DFT results

According to HSE06, In4GaAs5 (space group I-4) has a theoretical direct band gap of 0.50 eV, a theoretical band gap with SOC of 0.37 eV, a density of 5.50 g/cc and a decomposition energy ΔE_d (compound minus competing phases) of 7 meV per atom. When Ga0.2In0.8As (alloy, F-43m) is measured, the band gap is 0.51 eV (film, 300 K, direct, epitaxial single crystal on (100) GaAs, n = 1e17 to 1e18 cm-3, electroreflectance). When In0.8Ga0.2As (alloy, zinc blende, F-43m) is measured, the band gap is 0.52 eV (film, 300 K, photoluminescence). According to HSE06, Ga2GeS2 (space group P-3m1, no. 164) has a theoretical direct band gap of 0.67 eV and a theoretical band gap with SOC of 0.56 eV. According to HSE06, AlBiO5Si (space group P21/c, no. 14) has a theoretical direct band gap of 5.38 eV and a theoretical band gap with SOC of 4.67 eV. According to HSE06, Ge2O6Pb (space group P-31m, no. 162) has a theoretical direct band gap of 1.74 eV and a theoretical band gap with SOC of 1.68 eV.